r²SCAN predicts that L12 Ni3Pd (remark: doubtful) has an average electron speed at the Fermi level of 2.738 10⁵ m/s.
GGA-PBEsol gives Ce2TeS [P4/mmm] (-1% biaxial strain in the (100) plane) an average electron speed at the Fermi level of 1.029 10⁵ m/s, a largest on-site spin moment of 0.644 Bohr magnetons, an energy relative to the unstrained structure of 2.155 meV/atom and a mean in-plane stress (negative in compression) of -1.360 GPa.
r²SCAN predicts that LiRuCd2 [Fm-3m] (on the lattice of LiRuIn2) has an average electron speed at the Fermi level of 4.576 10⁵ m/s.
r²SCAN predicts that AgInSe2 [P3m1] (remark: doubtful) has an average electron speed at the Fermi level of 2.976 10⁵ m/s.
GGA-PBE predicts that Cu2AlSn [P-6m2] (on the lattice of Au2AlSn) has an average electron speed at the Fermi level of 10.45 10⁵ m/s.
WC+SOC predicts that hcp Pd [P63/mmc] (remark: doubtful) has an average electron speed at the Fermi level of 2.421 10⁵ m/s.
PBE+D3(BJ) gives PbSiSb2 [R3m] (remark: doubtful) an average electron speed at the Fermi level of 5.658 10⁵ m/s.
r²SCAN gives CuNi [P-6m2] (at 7.5 GPa) an average electron speed at the Fermi level of 3.770 10⁵ m/s.
r2SCAN+rVV10 predicts that ZrMoN2 [P-6m2] (+2% biaxial strain in the (10-10) plane) (remark: doubtful) has an average electron speed at the Fermi level of 2.540 10⁵ m/s.
GGA-PBE gives NiGaZn2 [P4/mmm] (remark: doubtful) an average electron speed at the Fermi level of 6.868 10⁵ m/s.
PBE+D3(BJ) gives TiS2 [P-3m1] (+1% biaxial strain in the (0001) plane) an average electron speed at the Fermi level of 3.114 10⁵ m/s, an energy relative to the unstrained structure of 1.589 meV/atom and a mean in-plane stress (negative in compression) of 1.664 GPa.
GGA-PBE predicts that MnFeTe2 [P-3m1] has an average electron speed at the Fermi level of 3.629 10⁵ m/s and a largest on-site spin moment of 3.528 Bohr magnetons.
GGA-PBEsol gives PdPtOTe [Pmm2] an average electron speed at the Fermi level of 1.998 10⁵ m/s.
r²SCAN predicts that LiPb [Fd-3m] (remark: doubtful) has an average electron speed at the Fermi level of 6.653 10⁵ m/s.
WC gives B3 HfN (remark: doubtful) an average electron speed at the Fermi level of 7.419 10⁵ m/s.
GGA-PBEsol gives InBBi2 [R3m] (remark: doubtful) an average electron speed at the Fermi level of 6.824 10⁵ m/s.
r²SCAN predicts that TaN [P63/mmc] (on the lattice of ZrN) (remark: doubtful) has an average electron speed at the Fermi level of 4.860 10⁵ m/s.
vdW-DF-C09 gives HfZrN2 [P-6m2] (+2.25% biaxial strain in the (10-10) plane) (remark: doubtful) an average electron speed at the Fermi level of 4.754 10⁵ m/s.
LDA predicts that CdMnO2 [R-3m] has an average electron speed at the Fermi level of 2.333 10⁵ m/s and a largest on-site spin moment of 4.346 Bohr magnetons.
GGA-PBEsol gives Cd [R-3m] (remark: doubtful) an average electron speed at the Fermi level of 14.16 10⁵ m/s.
GGA-PBE gives In [Pm-3m] (remark: doubtful) an average electron speed at the Fermi level of 13.21 10⁵ m/s.
GGA-PBE gives AuIn [Pm-3m] (remark: doubtful) an average electron speed at the Fermi level of 10.10 10⁵ m/s.
GGA-PBEsol gives NaCl-type TbN (-1.6% uniaxial strain along [111]) an average electron speed at the Fermi level of 0.688 10⁵ m/s and a largest on-site spin moment of 6.022 Bohr magnetons. Experiment gives unstrained TbN (Fm-3m) an ordered moment of 7 μB (powder, for Tb, neutron diffraction).
r²SCAN predicts that PdSe [P63/mmc] (+1% uniaxial strain along [0001]) has an average electron speed at the Fermi level of 4.423 10⁵ m/s, an energy relative to the unstrained structure of 0.494 meV/atom and a uniaxial normal stress (compression negative) of 0.893 GPa.